Calculations on In8PAs7 (space group I-42m) (pressure: 1 GPa) with GGA-PBEsol yield an atomic volume of 27.4 Å^3/atom. Calculations on epsilon-InSe (space group P-6m2) (-0.8% biaxial strain in the (0001) plane) with PET-OMAD-S+D3(BJ) (machine-learned potential) yield an atomic volume of 27.0 Å^3/atom. Calculations on magnesite (magnesium carbonate) (space group R-3c) with r²SCAN yield an atomic volume of 9.3 Å^3/atom. When it is measured, the volume is 9.30 Å³/atom (diffraction). Calculations on KYS2 (space group R-3m) with PET-MAD-S 1.6+D3(BJ) (machine-learned potential) yield an atomic volume of 25.4 Å^3/atom. When it is measured, the volume is 25.54 Å³/atom (293 K, diffraction). With PBEsol+D3(BJ), we obtain for Li2AgSn (space group F-43m) (pressure: 5 GPa) an atomic volume of 15.1 Å^3/atom. Measurements on Li2AgSn (F-43m) at ambient pressure find a volume of 17.58 Å³/atom (diffraction). Calculations on wurtzite AlN (space group P63mc) (+0.75% biaxial strain in the (0001) plane) with MEAM (force field) yield an atomic volume of 10.5 Å^3/atom. Measurements on unstrained AlN (P63mc) find a volume of 10.43 Å³/atom (diffraction). With GGA-PBEsol, we obtain for AuInSn (space group Amm2) (-1% strain applied along the [001] axis) an atomic volume of 23.8 Å^3/atom. With MACE-MPA-0 (machine-learned potential), we obtain for Li2AuGe (space group F-43m) an atomic volume of 15.3 Å^3/atom. Experimentally, it has a volume of 14.68 Å³/atom (diffraction). Calculations on B2 CoAl (space group Pm-3m) with PET-MAD-S 1.6 (machine-learned potential) yield an atomic volume of 11.2 Å^3/atom. With GGA-PBEsol, we obtain for Al4HfTiO10 (space group Amm2) (-1.2% biaxial strain in the (001) plane) an atomic volume of 10.4 Å^3/atom. With PBE+D3(BJ), we obtain for Sb2Se2Te (space group R3m) ((0001)-plane biaxial strain: +1.5%) an atomic volume of 28.2 Å^3/atom. Experimentally, unstrained Sb2Se2Te (R3m) has a volume of 28.79 Å³/atom (diffraction). Calculations on In2AlP3 (space group P3m1) with PET-OMAD-S (machine-learned potential) yield an atomic volume of 23.7 Å^3/atom. Calculations on Ga2AlN3 (space group P3m1) with optB88-vdW yield an atomic volume of 11.5 Å^3/atom. Calculations on copper peroxide (CuO2) (space group Fd-3m) with GGA-PBE yield an atomic volume of 11.9 Å^3/atom. In the lab, CuO2 (Fmmm) shows a volume of 18.93 Å³/atom (diffraction). With LDA, we obtain for Ba2LaSbO6 (space group R-3) an atomic volume of 15.5 Å^3/atom. With MACE-MPA-0 (machine-learned potential), we obtain for PtNi3Si4 (space group Pm) ((010)-plane biaxial strain: -1.2%) an atomic volume of 12.9 Å^3/atom. Calculations on Mn6GaSn (space group P-6m2) with GGA-PBE (remark: not the ground state) yield an atomic volume of 13.0 Å^3/atom. Calculations on high-pressure clinoenstatite (magnesium metasilicate) (space group C2/c) with SevenNet-0 (machine-learned potential) yield an atomic volume of 10.5 Å^3/atom. When MgSiO3 (Pbca) is measured, the volume is 10.40 Å³/atom (diffraction). With MACE-MPA-0 (machine-learned potential), we obtain for Pb3ZrTi2O9 (space group Cmmm) (pressure: 4.5 GPa) an atomic volume of 13.0 Å^3/atom. Calculations on tantalum pentoxide (Ta2O5) (space group Cmmm) ((001)-plane biaxial strain: -3.6%) with PET-MAD-S 1.6 (machine-learned potential) yield an atomic volume of 12.9 Å^3/atom. As measured, unstrained Ta2O5 (Pmmm) has a volume of 12.73 Å³/atom (diffraction). Calculations on Ga4As3Sb (space group Cm) with PET-OMat-S (machine-learned potential) yield an atomic volume of 25.3 Å^3/atom. With PET-MAD-S 1.6 (machine-learned potential), we obtain for Cd2Hg5Te7 (space group R3m) an atomic volume of 35.4 Å^3/atom. With GFN1-xTB (tight binding), we obtain for SiGe (space group C2/c) an atomic volume of 23.1 Å^3/atom. With PET-OMAD-S (machine-learned potential), we obtain for Ti2V2AlN3 (space group P6_3mc) (pressure: 8 GPa) an atomic volume of 10.1 Å^3/atom.